Calculated properties

formula, space group, case, lab value, theory, remark, result
copper germanium sulphide, "Imm2, No. 44", -, -, "r2SCAN, harmonic", -, "r2SCAN-calculated lowest optical vibrational frequency at Γ (minus sign for imaginary modes) 69 cm^-1; highest Γ-point phonon frequency without LO-TO splitting (r2SCAN) 397 cm^-1; r2SCAN minimum phonon frequency ω_min over cell-doubling modes (< 0 if imaginary) 55 cm^-1; highest frequency in the r²SCAN phonon dispersion 408 cm^-1; mode-averaged phonon frequency ω_avg from the r2SCAN meta-GGA 206 cm^-1; upper bound over lower bound of the lowest forbidden phonon frequency range (DFT-r2SCAN, 1 if there is none) 1.29"
dysprosium(III) oxide, "Pbcn, No. 60", -, "Dy2O3 (Ia-3): highest zone-centre phonon = 589 cm⁻¹ (powder, Raman)", "r2SCAN, harmonic", -, "r2SCAN-calculated lowest optical vibrational frequency at Γ (minus sign for imaginary modes) 74 cm^-1; highest Γ-point phonon frequency without LO-TO splitting (r2SCAN) 578 cm^-1; r2SCAN minimum phonon frequency ω_min over cell-doubling modes (< 0 if imaginary) 53 cm^-1; phonon ω_min (r2SCAN, negative if imaginary, else 0) 0 cm^-1; highest frequency in the r²SCAN phonon dispersion 609 cm^-1; mode-averaged phonon frequency ω_avg from the r2SCAN meta-GGA 295 cm^-1"
silver(I) sulfide, "Cmcm, No. 63", -, -, "r2SCAN, harmonic", relaxed again to a c axis 8% shorter than its try's, "r2SCAN-calculated lowest optical vibrational frequency at Γ (minus sign for imaginary modes) 33 cm^-1; highest Γ-point phonon frequency without LO-TO splitting (r2SCAN) 287 cm^-1; r2SCAN minimum phonon frequency ω_min over cell-doubling modes (< 0 if imaginary) 21 cm^-1; phonon ω_min (r2SCAN, negative if imaginary, else 0) 0 cm^-1; highest frequency in the r²SCAN phonon dispersion 310 cm^-1; mode-averaged phonon frequency ω_avg from the r2SCAN meta-GGA 124 cm^-1"
Bi1 F1 Mg16 O31 Si7, "R3m, No. 160", -, -, "r2SCAN, harmonic", -, "r2SCAN-calculated lowest optical vibrational frequency at Γ (minus sign for imaginary modes) 96 cm^-1; highest Γ-point phonon frequency without LO-TO splitting (r2SCAN) 925 cm^-1; r2SCAN minimum phonon frequency ω_min over cell-doubling modes (< 0 if imaginary) 76 cm^-1; phonon ω_min (r2SCAN, negative if imaginary, else 0) 0 cm^-1; highest frequency in the r²SCAN phonon dispersion 968 cm^-1; mode-averaged phonon frequency ω_avg from the r2SCAN meta-GGA 457 cm^-1"
strontium manganese trioxide, "Pm-3m, No. 221", -, "highest zone-centre phonon = 508 cm⁻¹ (polycrystal, 95.8% dense, 80 K, Raman)", "harmonic phonons (r2SCAN, with PBEsol+U's Born charges)", -, "r2SCAN-calculated lowest optical vibrational frequency at Γ (minus sign for imaginary modes) 176 cm^-1; highest Γ-point phonon frequency without LO-TO splitting (r2SCAN) 503 cm^-1; r2SCAN minimum phonon frequency ω_min over cell-doubling modes (< 0 if imaginary) 63 cm^-1; phonon ω_min (r2SCAN, negative if imaginary, else 0) 0 cm^-1; highest frequency in the r²SCAN phonon dispersion 800 cm^-1; mode-averaged phonon frequency ω_avg from the r2SCAN meta-GGA 329 cm^-1"
B1 La1 Li1 Pd6, "F-43m, No. 216", element: Li, -, "r2SCAN, harmonic", -, "r2SCAN-calculated lowest optical vibrational frequency at Γ (minus sign for imaginary modes) 81 cm^-1; highest Γ-point phonon frequency without LO-TO splitting (r2SCAN) 507 cm^-1; r2SCAN minimum phonon frequency ω_min over cell-doubling modes (< 0 if imaginary) 60 cm^-1; phonon ω_min (r2SCAN, negative if imaginary, else 0) 0 cm^-1; highest frequency in the r²SCAN phonon dispersion 525 cm^-1; mode-averaged phonon frequency ω_avg from the r2SCAN meta-GGA 177 cm^-1"